{"formula": "RbVS2", "sg": "R-3m, #166", "xc": "r²SCAN+SOC", "net magnetic moment μ [μB per atom]": 0.50}
{"formula": "Fe3SnCd2", "sg": "P4/mmm, #123", "case": "on the lattice of Fe3GaCd2", "xc": "DFT (LDA)", "remark": "doubtful: it relaxed to a cell whose proportions differ from the given one's by over 8%", "net magnetic moment μ [μB per atom]": 0.80}
{"formula": "FeIr4In3", "sg": "P4/mmm, #123", "xc": "DFT-r2SCAN", "net magnetic moment μ [μB per atom]": 0.56}
{"formula": "MnFe3", "sg": "Pmma", "case": "+4.5% uniaxial strain along [100], other dimensions held", "xc": "DFT-PBEsol", "net magnetic moment μ [μB per atom]": 1.86}
{"formula": "TiVSn2S8", "sg": "P-3m1, #164", "case": "-3.6% biaxial strain in the (0001) plane", "xc": "PBEsol+SOC", "net magnetic moment μ [μB per atom]": 0.08}
{"formula": "Sn2NiF6", "sg": "P-3, #147", "case": "spins alternating (0001) planes", "xc": "rVV10", "net magnetic moment μ [μB per atom]": 0.00}
{"formula": "BaCoBi2", "sg": "Cmcm", "xc": "DFT-PBEsol", "net magnetic moment μ [μB per atom]": 0.09}
{"formula": "LaCr2Si2", "sg": "I4/mmm, #139", "xc": "TASK", "remark": "not the ground state; doubtful", "net magnetic moment μ [μB per atom]": 1.28}
{"formula": "Ti2TaV3C4", "sg": "P-3m1, #164", "case": "at 4 GPa", "xc": "AM05", "net magnetic moment μ [μB per atom]": 0.17}
{"formula": "ScCo2TaO6", "sg": "R3, #146", "xc": "DFT-PBEsol", "remark": "doubtful: the cells may be in different spin or electronic states, so their differences needn't come from the stated change", "net magnetic moment μ [μB per atom]": 0.20}
{"formula": "Rb5RhTeO2", "sg": "P4/mmm, #123", "xc": "r²SCAN+SOC", "net magnetic moment μ [μB per atom]": 0.22}
{"formula": "MnMoPtNi", "sg": "Pmmm, #47", "case": "on the lattice of VMoPtNi", "xc": "DFT-r2SCAN", "remark": "doubtful", "net magnetic moment μ [μB per atom]": 0.24}
{"formula": "PuB12", "sg": "Fm-3m, #225", "case": "+3% uniaxial strain along [001], other dimensions held", "xc": "HSE12s", "net magnetic moment μ [μB per atom]": 0.37}
{"formula": "L10 CoPt", "case": "+2.25% shear strain between [100] and [001]", "xc": "DFT-HSE06", "remark": "doubtful: it relaxed to a cell whose proportions differ from the given one's by over 8%", "net magnetic moment μ [μB per atom]": 1.33, "measured": "unstrained CoPt (P4/mmm): net moment 1.2 μB/atom"}
{"formula": "U2RhIn8", "sg": "P4/mmm, #123", "xc": "DFT (LDA)", "remark": "not the ground state", "net magnetic moment μ [μB per atom]": 0.44}
{"formula": "CoAu3Ni3", "sg": "Imm2", "xc": "r²SCAN-L", "net magnetic moment μ [μB per atom]": 0.45}